DFT results

When TeO2 (P41212) is measured, the volume is 14.70 Å³/atom (diffraction).
Task: estimate the r2SCAN+U+rVV10 result for α-TeO2 (space group P41212, #92).
Answer: volume per atom 14.6 A^3/atom

Q: What does G0W0@r2SCAN (with r2SCAN's spin-orbit coupling added) give for ordered CdTe0.8S0.2 (space group R3m, #160)?
A: The calculated spin-orbit-corrected G0W0 minimum direct gap is 1.11 eV and the calculated offset of the smallest direct gap above the band gap in G0W0 with SOC is 0.00 eV.